DFT results

According to GLLB-SC, zinc-blende cadmium selenide (F4̄3m) (+3% uniaxial deformation along [110], cell otherwise fixed) has a calculated bandgap of 1.23 eV. When unstrained CdSe (cubic, F-43m) is measured, the band gap is 1.77 eV (0 K value). According to PET-OMat-S+D3(BJ) (machine-learned potential), Cu₂ZnSiSSe₃ (Cm) (+1.6% biaxial strain parallel to (001), zero out-of-plane strain) has an energy relative to the unstrained structure of 5.122 meV atom⁻¹ and a ⟨σ_∥⟩ (tension positive) of 2.456 GPa. At the r2SCAN level, the sodium tantalum bismuth oxide Na₂TaBiO₆ (R3) (+1.6% biaxial strain parallel to (101̄0), zero out-of-plane strain) shows an average nearest-neighbor distance ⟨d_NN⟩ of 2.074 Å, a smallest first-neighbour distance of sodium of 2.362 Å and a maximum first-shell Na–neighbour separation r_max of 2.392 Å. According to optB88-vdW, TaNb3W2Zn2 (I4mm) (remark: doubtful: it includes the strain energy of another functional's geometry) has an E_mix (ref. Nb₂WZn and Ta₂WZn, both P4/mmm) of 0.452 meV atom⁻¹. At the HSE06 level, strontium carbonate (R3m) (-0.75% (112̄0) biaxial strain) shows a V/N of 13.0 Å^3/atom. Experiment gives unstrained SrCO3 (Pnma) a volume of 12.84 Å³/atom (diffraction). At the LDA level, MgCd₂S₂Se (I4̄m2) shows a ΔE_f of -0.90 eV/atom. According to r2SCAN, ordered Ta₀.₂₅Nb₀.₇₅C (Pm3̄m) has a V/N of 11.2 Å^3/atom. At the PET-OMat-S (machine-learned potential) level, the Nb-Mo-W-Pt compound Nb₆Mo₂WPt₃ (Immm) (remark: doubtful: the cell and its end members may not have kept one structure) shows an E_mix (ref. Nb₂MoPt and Nb₂WPt, both Fm3̄m) of -0.856 meV atom⁻¹.